{"compound": "Rb2I3BrF2", "space_group": "#107", "method": "DFT-r2SCAN", "hole conductivity effective mass (directional harmonic mean) [m_0]": 1.228, "C11 [GPa]": 17.82, "C12 [GPa]": 12.85, "C13 [GPa]": 6.00, "C33 [GPa]": 63.35}
{"compound": "CH4N2S (thiocarbamide)", "space_group": "#14", "method": "DFT (LDA)", "hole conductivity effective mass (directional harmonic mean) [m_0]": 2.753}
{"compound": "C10F8N2", "space_group": "P21/c", "method": "r2SCAN+rVV10+SOC", "remark": "doubtful", "hole conductivity effective mass (directional harmonic mean) [m_0]": 2.412}
{"compound": "C4H10N12O8", "space_group": "C2/c", "system": "at 6 GPa", "method": "r2SCAN+D4", "hole conductivity effective mass (directional harmonic mean) [m_0]": 1.920}
{"compound": "C5FeO5", "space_group": "#15", "system": "at 1.5 GPa", "method": "rVV10", "remark": "doubtful", "hole conductivity effective mass (directional harmonic mean) [m_0]": 5.216}
{"compound": "Sc3GaAl4N8", "space_group": "#8", "system": "+2% biaxial strain in the (010) plane, other dimensions held", "method": "DFT-PBEsol", "remark": "doubtful", "hole conductivity effective mass (directional harmonic mean) [m_0]": 1.921}
{"compound": "chalcopyrite copper gallium ditelluride", "measured": "CuGaTe2 (I-42d): hole mass 0.65 m_e (powder, doped, 300 K, density-of-states mass from measured Seebeck and Hall data)", "method": "DFT (LDA)", "hole conductivity effective mass (directional harmonic mean) [m_0]": 0.120}
{"compound": "Ga2AlPSe3", "space_group": "#8", "system": "on the lattice of Ga2AlAsSe3", "method": "SCAN+rVV10", "hole conductivity effective mass (directional harmonic mean) [m_0]": 0.888}
{"compound": "MgHg2ZnTe4", "space_group": "#115", "system": "+1% uniaxial strain along [001]", "method": "DFT-r2SCAN", "hole conductivity effective mass (directional harmonic mean) [m_0]": 0.160, "energy relative to the unstrained structure [meV per atom]": 0.278, "uniaxial tensile stress (negative in compression) [GPa]": 0.272}
{"compound": "TaNbI6Br2", "space_group": "#5", "system": "+0.75% uniaxial strain along [010]", "method": "HSE06+D3", "remark": "doubtful", "hole conductivity effective mass (directional harmonic mean) [m_0]": 0.761}
{"compound": "CuInGa4Se8", "space_group": "#111", "method": "DFT-r2SCAN", "hole conductivity effective mass (directional harmonic mean) [m_0]": 1.135}
{"compound": "HfTi3O8", "space_group": "#71", "system": "+1.6% uniaxial strain along [100], other dimensions held", "method": "GFN1-xTB (tight binding)", "hole conductivity effective mass (directional harmonic mean) [m_0]": 0.789, "energy relative to the unstrained structure [meV per atom]": 2.242, "uniaxial tensile stress (negative in compression) [GPa]": 4.531}
{"compound": "MnS", "space_group": "P42/mnm", "system": "at 2.5 GPa", "measured": "MnS (α, Fm-3m) at ambient pressure: ordered moment 5 μB (for Mn, 4.2 K)", "method": "DFT-r2SCAN", "hole conductivity effective mass (directional harmonic mean) [m_0]": 1.753, "maximum site-projected spin moment [μB]": 3.984}
{"compound": "Sr2AuP", "space_group": "#160", "method": "DFT-HSE06", "remark": "doubtful", "hole conductivity effective mass (directional harmonic mean) [m_0]": 1.563}
{"compound": "In5GaSe6", "space_group": "#8", "system": "-1% biaxial strain in the (001) plane", "method": "rev-vdW-DF2", "hole conductivity effective mass (directional harmonic mean) [m_0]": 0.117, "energy relative to the unstrained structure [meV per atom]": 1.458, "average of the two in-plane principal stresses (tension taken as positive) [GPa]": -0.785}
{"compound": "C12H9NOS2", "space_group": "#14", "system": "at 2 GPa", "method": "rVV10", "remark": "doubtful: the cell isn't fully relaxed", "hole conductivity effective mass (directional harmonic mean) [m_0]": 1.475}
{"compound": "Cs2Rb2AgAuP2", "space_group": "C2", "system": "+2.4% shear strain between [010] and [100]", "method": "DFT-r2SCAN", "hole conductivity effective mass (directional harmonic mean) [m_0]": 1.717, "energy relative to the unstrained structure [meV per atom]": 0.189, "τ_shear [GPa]": 0.072}
{"compound": "YInSe3", "space_group": "#160", "method": "DFT (LDA)", "hole conductivity effective mass (directional harmonic mean) [m_0]": 0.443}
{"compound": "KLiZnTe2", "space_group": "#119", "method": "DFT-r2SCAN", "remark": "doubtful", "hole conductivity effective mass (directional harmonic mean) [m_0]": 0.695}
{"compound": "Na2YAsO4", "space_group": "#10", "method": "DFT-PBEsol", "hole conductivity effective mass (directional harmonic mean) [m_0]": 0.994, "G_Hill [GPa]": 56.31, "Young's modulus (Voigt–Reuss–Hill average) [GPa]": 140.8, "Poisson's ratio (Voigt–Reuss–Hill average)": 0.251, "polycrystalline longitudinal sound velocity [km/s]": 6.191}
{"compound": "C7H5P", "space_group": "#7", "method": "r2SCAN+D3(BJ)", "remark": "doubtful", "hole conductivity effective mass (directional harmonic mean) [m_0]": 2.626}
{"compound": "Rb2CdPbTe4", "space_group": "#125", "method": "DFT-r2SCAN", "remark": "doubtful: the gap is so narrow that the bands may be inverted", "hole conductivity effective mass (directional harmonic mean) [m_0]": 0.849}
{"compound": "C6H12N2S4", "space_group": "#2", "system": "at 4 GPa", "method": "mTASK", "remark": "doubtful", "hole conductivity effective mass (directional harmonic mean) [m_0]": 1.375}
{"compound": "SrCaTi4O10", "space_group": "P1", "system": "-3% biaxial strain in the (100) plane, other dimensions held", "method": "DFT-r2SCAN", "remark": "doubtful", "hole conductivity effective mass (directional harmonic mean) [m_0]": 1.265}